Task: estimate the MACE-MPA-0 (machine-learned potential) result for tetragonal Ba2SrAlO (P4/mmm) (on the lattice of Ba2SrInO).
Answer: single-crystal elastic constant C44 27.65 GPa, νH 0.214, vL (polycrystal) 3.834 km s⁻¹, S-wave velocity of the polycrystalline material 2.313 km s⁻¹ and Debye temperature (elastic) 239.1 K

Task: estimate the PET-OMat-S (machine-learned potential) result for orthorhombic Pt5Rh2Al7 (Cmmm).
Answer: cell volume per atom 14.4 Å^3/atom

Measurements on YTaO4 (P2/c) find an optical gap of 5.1 eV (at an unstated temperature, from absorption and luminescence, on a powder).
Task: estimate the rev-vdW-DF2 result for M'-yttrium orthotantalate (+1.2% shear strain between [100] and [010]).
Answer: calculated E_gap 4.15 eV

Task: estimate the r2SCAN meta-GGA result for tetragonal La4PSe3 (I4/mmm) (+2.25% biaxial strain in the (001) plane, other dimensions held).
Answer: mean distance to the closest neighbouring atom 3.014 Å, smallest first-neighbour distance of selenium 3.049 Å and largest Se–ligand distance in the first coordination shell 3.166 Å

Q: What does r2SCAN meta-GGA give for rhombohedral Pb2AuO2I (R-3m)?
A: The Debye temperature (elastic) is 118.4 K.

Task: estimate the HSE06 hybrid DFT result for tetragonal W2Co3Al (P4/mmm).
Answer: mean density of states in a window of roughly ±0.2 eV centred on EF 0.210 states/eV per atom

Q: What does DFT (PBEsol) give for Sr2HfBiO6 (R3) (on the lattice of Ca2HfBiO6)?
A: The mean density of states in a window of roughly ±0.2 eV centred on EF is 0.274 states/eV per atom.

Q: What does r2SCAN-L give for trigonal TePCl (P3m1)?
A: The CBM effective mass is 0.23 mₑ.